We ran PBE on ordered In₀.₂₅Ga₀.₇₅Sb (Pmm2, no. 25) ([001], [100] shear strain component = +1.8%) and found that its average nearest-neighbour interatomic distance is 2.706 Å, its shortest Ga–X distance (X in the first shell) is 2.681 Å and its maximum first-shell bond length around gallium is 2.720 Å. We ran PBE on PtPdSe₂ (P3̄m1, no. 164) and found that its ΔEf is -0.18 eV per atom. We ran r2SCAN on RuScB (P6̄2m, no. 189) and found that its calculated E_gap is 0.00 eV. We ran HSE06@PBE on rutile GeO₂ (under biaxial strain of +1.6% in the (001) plane, other dimensions fixed) and found that its calculated Eg^dir is 3.532 eV. Experimentally, unstrained GeO2 (rutile, P42/mnm) has a band gap of 4.68 eV (10 K, optical absorption).